{"compound": "ilmenite TiNiO3", "space_group": "R-3, No. 148", "system": "-2.4% uniaxial strain along [1-100]", "method": "PBE+U", "largest spin moment on one atom [μB]": 1.741, "lab value": "unstrained TiNiO3 (trigonal, R-3): ordered moment = 2.2 μB (for Ni, 4.2 K)"}
{"compound": "Ni2GeO4F2", "space_group": "Pnma, No. 62", "method": "HSEsol", "largest spin moment on one atom [μB]": 0.883}
{"compound": "Ni2Pd3Sb2", "space_group": "Ibam, No. 72", "method": "DFT (PBE)", "largest spin moment on one atom [μB]": 0.000}
{"compound": "V2NbHfO8", "space_group": "C2/m, No. 12", "system": "+2.4% biaxial strain in the (100) plane", "method": "RPBE", "largest spin moment on one atom [μB]": 1.478}
{"compound": "Ruddlesden–Popper NiK2F4", "method": "revPBE+U", "largest spin moment on one atom [μB]": 1.849, "lab value": "ordered moment = 2 μB (NiK2F4 type, for Ni)"}
{"compound": "CoTl2Na3O4", "space_group": "Pmn2_1, No. 31", "method": "r2SCAN meta-GGA", "largest spin moment on one atom [μB]": 2.870}
{"compound": "Mn2AsBr", "space_group": "P3m1, No. 156", "system": "at 3 GPa", "method": "HSE06 hybrid DFT", "largest spin moment on one atom [μB]": 4.003}
{"compound": "Zn3Ni4Mn6", "space_group": "I-43m, No. 217", "method": "DFT (PBE)", "largest spin moment on one atom [μB]": 3.430}
{"compound": "Li8VO6", "space_group": "R-3", "method": "DFT (PBE)", "largest spin moment on one atom [μB]": 0.968}
{"compound": "VMgKF6", "space_group": "Imma, No. 74", "method": "PBE+U", "largest spin moment on one atom [μB]": 1.900}
{"compound": "HgMn2S3", "space_group": "Imm2, No. 44", "system": "spins alternating (001) planes", "method": "DFT-LDA", "largest spin moment on one atom [μB]": 3.921}
{"compound": "CrLaSi2O7", "space_group": "Cmme, No. 67", "method": "r2SCAN meta-GGA", "largest spin moment on one atom [μB]": 2.830}
{"compound": "Hf2TiKO6", "space_group": "Amm2, No. 38", "method": "r2SCAN meta-GGA", "largest spin moment on one atom [μB]": 0.904}
{"compound": "MnPS3", "space_group": "C2/m, No. 12", "method": "r2SCAN meta-GGA", "largest spin moment on one atom [μB]": 4.355, "lab value": "ordered moment = 4.43 μB (monoclinic layered, antiferromagnetic, for Mn, neutron powder diffraction)"}
{"compound": "V2ZnAg2F14", "space_group": "C2/m, No. 12", "method": "r2SCAN meta-GGA", "largest spin moment on one atom [μB]": 0.930}
{"compound": "FeBiO2S", "space_group": "P4mm, No. 99", "method": "DFT (PBE)", "largest spin moment on one atom [μB]": 3.385}